Calculated properties

Compound	Symmetry	Functional	Remark	Result	observed
hcp Ho	-	LDA	4f moments left out	μ_spin(Ho) 0.00 μ_B	ordered moment 9.7 μB (for Ho, approximate, conical spin arrangement about c axis, neutron diffraction)
monoclinic K₂Si₂O₅	Cc, no. 9	rVV10	-	ΔH_f -2.63 eV atom⁻¹	formation enthalpy -2508.7 kJ/mol (monoclinic, 298 K)
monoclinic Ca₄PrO₁₀B₃	Cm, no. 8	r2SCAN0	-	average volume per atom 12.7 Å³/atom	volume 13.05 Å³/atom (296 K, diffraction)
orthorhombic Pb₂V₃O₁₈Se₅	Pnma, no. 62	PBEsol	-	ΔH_f -1.40 eV atom⁻¹	-
SrFe12O19	P63/mmc	PBEsol	without LO-TO splitting	highest optical phonon frequency at Γ 694 cm^-1	SrFe12O19 (hexagonal M-type hexaferrite, P63/mmc): highest zone-centre phonon 734 cm⁻¹ (film, 300 K, Raman)
MgO	-	AM05	-	modulus of elasticity in shear (isotropic) 123 GPa; aggregate Young's modulus 292 GPa; polycrystalline Poisson's ratio ν 0.184; elastic tensor component C11 284 GPa; elastic tensor component C12 89.0 GPa; elastic tensor component C13 89.0 GPa	shear modulus 129 GPa (isotropic-solid value), Young's modulus 300 GPa (cubic, polycrystal, 293 K), Poisson's ratio 0.18 (cubic), C11 297.08 GPa (single crystal, 298 K), C12 95.08 GPa (NaCl type, single crystal, 298 K, adiabatic)
AlB2-type YB₂	-	PBE	-	unit-cell parameter c 3.861 angstrom	c = 3.838 Å (AlB2 type)
Nd4InSbS9	P43212	r2SCAN0	-	average volume per atom 24.2 Å³/atom	volume 23.53 Å³/atom (293 K, diffraction)
L10 RhTi	-	PBE	-	ΔH_f -0.74 eV atom⁻¹	RhTi (phase not stated): formation enthalpy -143 kJ/mol, or -0.741 eV/atom (calorimetry at 1400 K, high-temperature mixing calorimetry)
C15 Al₂Ca	-	PBE	-	a 8.005 angstrom	a = 8.04 Å (C15 (Cu2Mg type), diffraction)
orthorhombic Ta₂CaO₆	Pnma, no. 62	PBE+D3	-	static k value 41.7	Ta2CaO6 (phase not stated): static permittivity 21.2 (microwave dielectric ceramic)
AlB2-type ZrB₂	-	vdW-DF2	-	average volume per atom 10.7 Å³/atom	volume 10.18 Å³/atom (diffraction)